First-principles data

PET-OMat-S (machine-learned potential) gives HfO2 (Pca21) (+1.6% uniaxial strain along [100]) (remark: without LO-TO splitting) a maximum zone-center phonon frequency (no LO-TO splitting) of 719 cm^-1. In the lab, unstrained HfO2 (P21/c) shows a highest zone-centre phonon of 773 cm⁻¹ (Raman scattering).
r2SCAN predicts that monoclinic Ta2YLaO8 (C2) has a cell volume per atom of 13.0 Å^3/atom.
PBE+D3(BJ) predicts that orthorhombic tridymite (SiO2) (C2221) (+0.5% [100] uniaxial strain) has a theoretical bandgap energy of 5.48 eV. In the lab, unstrained SiO2 (quartz, P3121) shows a band gap of 9.0 eV (approximate).
HSE06@PBE gives layered α-AlLiO2 (biaxial ε∥ = +1%, (11-20) plane) a theoretical bandgap energy of 8.53 eV.
PBE gives orthorhombic IrMnSi (Pnma) a cell volume per atom of 14.1 Å^3/atom.
HSE06@PBE gives triclinic H2ZnSO5 (P-1) (biaxial ε∥ = -1.2%, (100) plane) a theoretical bandgap energy of 6.66 eV.
PBEsol predicts that trigonal GaInPAs (P3m1) (at 2 gigapascals) (remark: without LO-TO splitting) has a maximum zone-center phonon frequency (no LO-TO splitting) of 327 cm^-1.
PBEsol gives rhombohedral ZrZn2SiO6 (R3) a me* of 0.39 m0.
PBEsol gives monoclinic Al2GaInSb4 (Cm) (+0.5% [001] uniaxial strain) a cell volume per atom of 30.3 Å^3/atom.
PET-OMAD-S (machine-learned potential) predicts that hexagonal ordered In0.5Al0.5N (P-6m2) has a cell volume per atom of 12.6 Å^3/atom.
PBEsol gives rhombohedral Ni3TeO6 (R3) a magnetic moment of 0.20 Bohr magnetons per atom.
r2SCAN+rVV10 predicts that MnBr2 (C2/m) (+0.8% biaxial strain in the (001) plane) has a unit-cell parameter a of 6.693 angstrom, a b-axis length of 3.863 angstrom, a cell length c of 6.615 angstrom, a ρ of 4.432 g cm⁻³, a nearest-neighbor distance averaged over all atoms of 2.686 angstrom and a min. Br–1NN distance of 2.686 angstrom. In experiments on unstrained MnBr2 (P-3m1), the density is 4.385 g/cm³ (298 K, specific gravity 25/4 C).
r2SCAN predicts that Ni8Ge3Si (Pmm2) has a cell volume per atom of 11.3 Å^3/atom.
PBE gives LuGa2AlO6 (Cm) a cell volume per atom of 11.7 Å^3/atom.
PBE predicts that orthorhombic VCrO4 (-1.5% [001] uniaxial strain) has a cell volume per atom of 11.8 Å^3/atom. In experiments on unstrained VCrO4 (Cmcm), the volume is 11.38 Å³/atom (diffraction).
PBE predicts that orthorhombic NbTa5 (Pmmm) has a ρ of 14.86 g cm⁻³, a nearest-neighbor distance averaged over all atoms of 2.764 angstrom, a unit-cell parameter a of 2.787 angstrom, a b-axis length of 4.809 angstrom, a cell length c of 8.315 angstrom and a mean Ta-site bond distance (CN = 12) of 2.997 angstrom.
PBEsol predicts that monoclinic ordered Ga0.25Al0.75N (Pm) (biaxial ε∥ = +1%, (010) plane) has a theoretical bandgap energy of 3.29 eV. In the lab, Ga0.25Al0.75N (alloy, wurtzite, P63mc) shows a band gap of 5.25 eV (film, 300 K, deep-UV photoluminescence).
rev-vdW-DF2 predicts that tetragonal Lu2CH2 (I-4m2) (lattice fixed to that of Y2CH2) has a hole conductivity effective mass (directional harmonic mean) of 0.531 m0.
PBE gives trigonal NbSi7C8 (P3m1) (remark: doubtful) a density of states within about 0.4 eV of the Fermi energy of 0.174 states/eV per atom.
PBEsol gives orthorhombic Al2GaP2Sb (Imm2) a wavenumber of the lowest-lying optical phonon at the Brillouin zone centre (negative if imaginary) of 67.06 cm^-1.
PBEsol predicts that 4H-SiC (+0.8% [1-100] uniaxial strain) (remark: without LO-TO splitting) has a maximum zone-center phonon frequency (no LO-TO splitting) of 905 cm^-1. When unstrained SiC (3-layer polytype, F-43m) is measured, the highest zone-centre phonon is 795 cm⁻¹ (Raman).
HSE06@PBE gives orthorhombic BiF3 (Pnma) a theoretical bandgap energy of 5.97 eV.
PET-MAD-S 1.6+D3(BJ) (machine-learned potential) predicts that rhombohedral InYN2 (R-3m) (at 4.5 gigapascals) has a cell volume per atom of 13.0 Å^3/atom.
PBE gives monoclinic ordered W0.75Mo0.25Si2 (C2/m) (at 4 gigapascals) a theoretical bandgap energy of 0.00 eV.
HSE06 gives orthorhombic perovskite TiBaO3 (biaxial ε∥ = +1.5%, (010) plane) a theoretical smallest valence-to-conduction band gap at the same k-point of 3.830 eV. As measured, unstrained TiBaO3 (tetragonal, P4mm) has a smallest direct gap of 3.05 eV (single crystal, 298 K, from k^2 extrapolation, optical absorption edge).
SCAN gives monoclinic SnCSi2O8 (C2) (biaxial ε∥ = -1.5%, (001) plane) (remark: doubtful: it includes the strain energy of another functional's geometry) an elastic strain energy of -2.059 meV/atom.
r2SCAN+D3(BJ) predicts that Mo2SSe2Te (Pm) (-3% uniaxial strain along [010]) has a theoretical bandgap energy of 0.80 eV.
HSE06 predicts that orthorhombic Zr2SrBaO6 (Amm2) has a theoretical bandgap energy of 4.85 eV.
EAM (force field) predicts that Pt2CuAl6 (I4/mmm) (+0.75% biaxial strain in the (001) plane) (remark: without LO-TO splitting) has a maximum zone-center phonon frequency (no LO-TO splitting) of 287 cm^-1.
PBE predicts that cubic Co3O4 (Fd-3m) (under +3.6% shear between [001] and [110]) has a magnetic moment of 0.00 Bohr magnetons per atom.
PBE predicts that TaNbCN (R3m) has a unit-cell parameter a of 3.153 angstrom, a cell length c of 15.51 angstrom, a ρ of 11.19 g cm⁻³, a nearest-neighbor distance averaged over all atoms of 2.195 angstrom, a min. Nb–1NN distance of 2.183 angstrom and a maximum first-shell Nb–neighbour separation r_max of 2.325 angstrom.
PBEsol predicts that tetragonal TiCuPt2 (P4/mmm) (at 16 gigapascals) has a unit-cell parameter a of 3.841 angstrom, a cell length c of 3.591 angstrom, a ρ of 15.72 g cm⁻³, a nearest-neighbor distance averaged over all atoms of 2.629 angstrom and a mean Pt-site bond distance (CN = 12) of 2.658 angstrom.